DFT (PBE) gives MgTi4O8 in R-3m a D(E) averaged from about 0.4 eV below to about 0.4 eV above EF of 0.336 states/eV per atom.
DFT (r2SCAN) predicts that ZrNb2N3 in P-62m (on the lattice of TaNb2N3) has a D(E) averaged from about 0.4 eV below to about 0.4 eV above EF of 0.318 states/eV per atom.
DFT-LDA gives V13Cu3 in P4/mmm a D(E) averaged from about 0.4 eV below to about 0.4 eV above EF of 1.233 states/eV per atom.
optB88-vdW gives Nb3AlC2 in P6_3/mmc (+2% biaxial strain in the (0001) plane) a D(E) averaged from about 0.4 eV below to about 0.4 eV above EF of 0.362 states/eV per atom.
DFT (r2SCAN) predicts that MoSi7C8 in R3m (-0.5% uniaxial strain along [0001]) has a D(E) averaged from about 0.4 eV below to about 0.4 eV above EF of 0.113 states/eV per atom, a total energy per atom referenced to zero strain of 0.450 meV atom⁻¹ and a longitudinal stress in uniaxial tension (+) or compression (−) of -2.706 GPa.
DFT (PBEsol) predicts that HfNbTi2O8 in Pmmm (-3.6% biaxial strain in the (001) plane, other dimensions held) has a D(E) averaged from about 0.4 eV below to about 0.4 eV above EF of 0.352 states/eV per atom, a total energy per atom referenced to zero strain of 64.84 meV atom⁻¹ and a half-trace of the in-plane stress tensor (compression negative) of -27.60 GPa.
WC predicts that Zr2CN in Fd-3m has a D(E) averaged from about 0.4 eV below to about 0.4 eV above EF of 0.258 states/eV per atom.
DFT-LDA gives W2Sn2S3Se5 in P3m1 a D(E) averaged from about 0.4 eV below to about 0.4 eV above EF of 0.302 states/eV per atom.
DFT (PBE) gives NiAu2O4 in I4_1/a (-0.5% biaxial strain in the (001) plane) (remark: doubtful) a D(E) averaged from about 0.4 eV below to about 0.4 eV above EF of 0.409 states/eV per atom.
LAK predicts that PdPt5GeSi5 in Pmm2 has a D(E) averaged from about 0.4 eV below to about 0.4 eV above EF of 0.152 states/eV per atom.
DFT (PBEsol) predicts that niobium diselenide in Pa-3 (at 3 GPa) has a D(E) averaged from about 0.4 eV below to about 0.4 eV above EF of 1.034 states/eV per atom.
DFT (PBE) predicts that MnFeTi4O8 in F-43m (+2% biaxial strain in the (001) plane, other dimensions held) (remark: doubtful) has a D(E) averaged from about 0.4 eV below to about 0.4 eV above EF of 0.604 states/eV per atom, a spin polarization near the Fermi level of -61.34 % and a largest on-site spin moment of 4.298 Bohr magnetons.
DFT (PBE) gives spinel GeFe2O4 a D(E) averaged from about 0.4 eV below to about 0.4 eV above EF of 0.462 states/eV per atom, a spin polarization near the Fermi level of -99.16 % and a largest on-site spin moment of 3.566 Bohr magnetons. Experimentally, GeFe2O4 (Fd-3m) has an ordered moment of 4.05 μB (for Fe, the largest amplitude of a modulated moment, at 1.8 K, by neutron diffraction, on a powder).
rSCAN gives tin antimonide in P6_3/mmc a D(E) averaged from about 0.4 eV below to about 0.4 eV above EF of 0.375 states/eV per atom.
DFT (r2SCAN) gives WMo3N2 in C2/m (-2% biaxial strain in the (010) plane) a D(E) averaged from about 0.4 eV below to about 0.4 eV above EF of 0.546 states/eV per atom, a total energy per atom referenced to zero strain of 18.87 meV atom⁻¹ and a half-trace of the in-plane stress tensor (compression negative) of -12.40 GPa.
DFT-LDA predicts that Hf4Co7Ge6 in Im-3m (+4.5% shear strain between [110] and [001]) has a D(E) averaged from about 0.4 eV below to about 0.4 eV above EF of 0.471 states/eV per atom.
r²SCAN+rVV10 gives Mo3ReS5Se3 in Pm (+0.75% biaxial strain in the (001) plane) a D(E) averaged from about 0.4 eV below to about 0.4 eV above EF of 0.263 states/eV per atom.
rev-vdW-DF2 predicts that V4SeTe7 in P3m1 (on the lattice of Mo4SeTe7) has a D(E) averaged from about 0.4 eV below to about 0.4 eV above EF of 0.628 states/eV per atom, a spin polarization near the Fermi level of -16.20 % and a largest on-site spin moment of 0.848 Bohr magnetons.
rSCAN gives Nb4AlC3 in P63/mmc a D(E) averaged from about 0.4 eV below to about 0.4 eV above EF of 0.306 states/eV per atom.
DFT-LDA predicts that TaNbTiN3 in P-6 has a D(E) averaged from about 0.4 eV below to about 0.4 eV above EF of 0.257 states/eV per atom.
optB88-vdW predicts that HfRu3AlN3 in P-6m2 has a D(E) averaged from about 0.4 eV below to about 0.4 eV above EF of 0.492 states/eV per atom.
DFT (PBEsol) gives Au2CuSn3 in C2/m (-1.2% biaxial strain in the (100) plane) a D(E) averaged from about 0.4 eV below to about 0.4 eV above EF of 0.362 states/eV per atom, a total energy per atom referenced to zero strain of 2.893 meV atom⁻¹ and a half-trace of the in-plane stress tensor (compression negative) of -1.739 GPa.
DFT (r2SCAN) predicts that TaNbC2 in P-6 (at 7.5 GPa) has a D(E) averaged from about 0.4 eV below to about 0.4 eV above EF of 0.452 states/eV per atom.
rev-vdW-DF2 gives NbW3Se5Te3 in Cm (remark: doubtful) a D(E) averaged from about 0.4 eV below to about 0.4 eV above EF of 0.315 states/eV per atom.
DFT (PBEsol) gives HfMoN2 in P3m1 (-2.4% biaxial strain in the (0001) plane) a D(E) averaged from about 0.4 eV below to about 0.4 eV above EF of 0.330 states/eV per atom, a total energy per atom referenced to zero strain of 23.99 meV atom⁻¹ and a half-trace of the in-plane stress tensor (compression negative) of -15.39 GPa.
DFT (PBEsol) predicts that Sc6YN7 in R-3m has a D(E) averaged from about 0.4 eV below to about 0.4 eV above EF of 0.043 states/eV per atom.
DFT (r2SCAN) predicts that Al4ZrC4 in P-3m1 (+1% uniaxial strain along [1-100]) has a D(E) averaged from about 0.4 eV below to about 0.4 eV above EF of 0.104 states/eV per atom, a total energy per atom referenced to zero strain of 1.132 meV atom⁻¹ and a longitudinal stress in uniaxial tension (+) or compression (−) of 3.149 GPa.
DFT (r2SCAN) gives Sn2Te3S in R-3m (on the lattice of Sn2Se3S) a D(E) averaged from about 0.4 eV below to about 0.4 eV above EF of 0.438 states/eV per atom.
DFT (PBE) gives La2MnAl8 in P4/mmm a D(E) averaged from about 0.4 eV below to about 0.4 eV above EF of 0.546 states/eV per atom, a spin polarization near the Fermi level of -30.81 % and a largest on-site spin moment of 1.819 Bohr magnetons.
DFT (PBE) gives μ-phase Ta7Fe6 a D(E) averaged from about 0.4 eV below to about 0.4 eV above EF of 0.993 states/eV per atom, a spin polarization near the Fermi level of -10.37 % and a largest on-site spin moment of 1.352 Bohr magnetons.
RPBE gives cubic palladium diselenide a D(E) averaged from about 0.4 eV below to about 0.4 eV above EF of 0.593 states/eV per atom.
DFT (PBE) gives Zr4Bi5P3 in Pm a D(E) averaged from about 0.4 eV below to about 0.4 eV above EF of 0.471 states/eV per atom.